{"formula": "ZnMn3C2", "sg": "P63/mmc", "case": "spins ferromagnetic", "xc": "DFT (PBEsol)", "length of lattice vector a [Å]": 2.851, "unit-cell parameter c [Å]": 16.86, "ρ [g/cm³]": 7.111, "avg. NN distance rNN [Å]": 2.042}
{"formula": "Cu2Fe5V", "sg": "I4/mmm", "xc": "SevenNet-0 (machine-learned potential)", "remark": "without LO-TO splitting", "highest phonon wavenumber at q = 0 (without LO–TO splitting) [cm^-1]": 276}
{"formula": "CClN", "sg": "I4mm", "case": "at 4 GPa", "xc": "rVV10", "remark": "without LO-TO splitting", "highest phonon wavenumber at q = 0 (without LO–TO splitting) [cm^-1]": 2186, "measured": "CClN (Pmmn) at ambient pressure: highest zone-centre phonon 2210 cm⁻¹ (polycrystal, 78 K, Raman)"}
{"formula": "NbOBrI2", "sg": "C2/m", "xc": "r2SCAN meta-GGA", "remark": "doubtful: it includes the strain energy of another functional's geometry", "E_form [eV per atom]": -1.48}
{"formula": "ordered CdSe0.5Te0.5", "sg": "P4/nmm", "case": "+3% uniaxial strain along [100]", "xc": "TM", "D(E) averaged from about 0.2 eV below to about 0.2 eV above EF [states/eV per atom]": 0.271}
{"formula": "SnAlCuSc", "sg": "Pmmm", "xc": "HSE12s", "transverse elastic wave velocity in the polycrystal [km/s]": 3.109, "θD^el [K]": 390.4}
{"formula": "Sn4CuCo2Ni", "sg": "C2/m", "xc": "AM05", "remark": "doubtful: it includes the strain energy of another functional's geometry", "E_form [eV per atom]": 0.00}
{"formula": "ZrNiGe", "sg": "Pnma", "case": "+1% uniaxial strain along [010]", "xc": "r2SCAN meta-GGA", "length of lattice vector a [Å]": 6.543, "b-axis length [Å]": 3.919, "unit-cell parameter c [Å]": 7.300, "ρ [g/cm³]": 7.898, "avg. NN distance rNN [Å]": 2.528, "min. Zr–1NN distance [Å]": 2.759, "measured": "ZrNiGe (Pnma): a = 6.553, b = 3.883, c = 7.36 Å (quoted from experiment, on the paper's own axes)"}